Calculated properties

## Cu3Au-type Ni₃Mn, -2% strain applied along the [111] axis
GGA-PBE results
lattice constant a: 3.552 Å
ρ: 8.560 g/cc
average nearest-neighbor distance: 2.492 Å
shortest bond length from Mn to its first coordination sphere: 2.492 Å
longest Mn–X distance (X = first-shell neighbor): 2.532 Å
average transverse strain: 0.429 %
measured: unstrained Ni3Mn (cP4, Pm-3m): a = 3.58 Å

## BiTaSc₂N₄ (P6̄m2), +3% strain applied along the [11̄00] axis
GGA-PBE results
lattice constant a: 3.254 Å
c-axis lattice parameter: 11.17 Å
ρ: 8.858 g/cc
average nearest-neighbor distance: 2.260 Å
shortest bond length from Ta to its first coordination sphere: 2.241 Å
longest Ta–X distance (X = first-shell neighbor): 2.312 Å

## HfCl₄ (P2/c)
PBE+D3(BJ) results
lattice constant a: 6.307 Å
lattice constant b: 7.388 Å
c-axis lattice parameter: 6.175 Å
ρ: 3.899 g/cc
average nearest-neighbor distance: 2.376 Å
lattice angle β of the conventional cell: 108.5 degrees
measured: a = 6.327, b = 7.377, c = 6.2 Å (diffraction, on the paper's own axes), density 3.9 g/cm³

## Hf₃CN₂ (P6₃22), ε_biax = +1.6% in the (0001) plane
r²SCAN results
lattice constant a: 5.569 Å
c-axis lattice parameter: 5.430 Å
ρ: 13.11 g/cc
average nearest-neighbor distance: 2.299 Å
shortest bond length from C to its first coordination sphere: 2.299 Å
longest C–X distance (X = first-shell neighbor): 2.299 Å

## Zn3WN4 (Pmn21)
GGA-PBEsol results
lattice constant a: 6.496 Å
lattice constant b: 5.620 Å
c-axis lattice parameter: 5.306 Å
ρ: 7.475 g/cc
average nearest-neighbor distance: 1.929 Å
measured: a = 6.56, b = 5.681, c = 5.324 Å (synchrotron powder XRD, on the paper's own axes)

## NaP₂BiSe₆ (P2₁), ε_biax = -1% in the (001) plane
GGA-PBE results
lattice constant a: 6.978 Å
lattice constant b: 7.527 Å
c-axis lattice parameter: 10.13 Å
ρ: 4.796 g/cc
average nearest-neighbor distance: 2.359 Å
shortest bond length from Bi to its first coordination sphere: 2.878 Å

## Pb3WO5BrCl (Cmcm), -2% biaxial strain in the (010) plane
r²SCAN results
lattice constant a: 5.537 Å
lattice constant b: 13.69 Å
c-axis lattice parameter: 10.97 Å
ρ: 7.995 g/cc
average nearest-neighbor distance: 2.233 Å
shortest bond length from Br to its first coordination sphere: 3.078 Å

## ZnHgTe2 (R3m), +2% biaxial strain in the (0001) plane
GGA-PBE results
lattice constant a: 4.615 Å
c-axis lattice parameter: 21.95 Å
ρ: 6.413 g/cc
average nearest-neighbor distance: 2.740 Å
shortest bond length from Te to its first coordination sphere: 2.667 Å
longest Te–X distance (X = first-shell neighbor): 2.859 Å

## SnGeSi₂O₈ (Pmmm), +1.5% strain applied along the [010] axis
GGA-PBEsol results
lattice constant a: 2.856 Å
lattice constant b: 6.292 Å
c-axis lattice parameter: 6.308 Å
ρ: 5.500 g/cc
average nearest-neighbor distance: 1.840 Å
shortest bond length from Ge to its first coordination sphere: 1.909 Å

## In₄PSb₃ (Cm)
GGA-PBEsol results
lattice constant a: 14.90 Å
lattice constant b: 4.493 Å
c-axis lattice parameter: 7.791 Å
ρ: 5.531 g/cc
average nearest-neighbor distance: 2.685 Å
lattice angle β of the conventional cell: 100.1 degrees

## Ti₂ZrHfO₈ (Cm), -1% strain applied along the [010] axis
r²SCAN results
lattice constant a: 12.76 Å
lattice constant b: 3.831 Å
c-axis lattice parameter: 6.789 Å
ρ: 5.170 g/cc
average nearest-neighbor distance: 1.903 Å
shortest bond length from Ti to its first coordination sphere: 1.749 Å

## SrK₂H₂Br₂ (P4/mmm), under 4 GPa pressure
r2SCAN+D3(BJ) results
lattice constant a: 4.438 Å
c-axis lattice parameter: 9.220 Å
ρ: 2.996 g/cc
average nearest-neighbor distance: 2.693 Å
shortest bond length from Sr to its first coordination sphere: 2.219 Å
longest Sr–X distance (X = first-shell neighbor): 2.219 Å

## δ-NbN
GGA-PBEsol results
lattice constant a: 4.377 Å
ρ: 8.466 g/cc
average nearest-neighbor distance: 2.189 Å
measured: a = 4.39 Å (cubic, 298 K), density 8.47 g/cm³ (cubic, 298 K)

## YLa₃O₆ (P3m1), ε_biax = +1% in the (0001) plane
GGA-PBE results
lattice constant a: 3.920 Å
c-axis lattice parameter: 12.09 Å
ρ: 6.207 g/cc
average nearest-neighbor distance: 2.393 Å
shortest bond length from La to its first coordination sphere: 2.345 Å
longest La–X distance (X = first-shell neighbor): 2.689 Å

## Pt₅La (P6/mmm)
GGA-PBEsol results
lattice constant a: 5.383 Å
c-axis lattice parameter: 4.376 Å
ρ: 16.85 g/cc
average nearest-neighbor distance: 2.754 Å
shortest bond length from Pt to its first coordination sphere: 2.683 Å
longest Pt–X distance (X = first-shell neighbor): 2.691 Å
measured: a = 5.393, c = 4.388 Å (diffraction)

## ZnCdS₂ (R3m)
GGA-PBEsol results
lattice constant a: 3.941 Å
c-axis lattice parameter: 19.56 Å
ρ: 4.581 g/cc
average nearest-neighbor distance: 2.371 Å
shortest interatomic distance involving Cd: 2.485 Å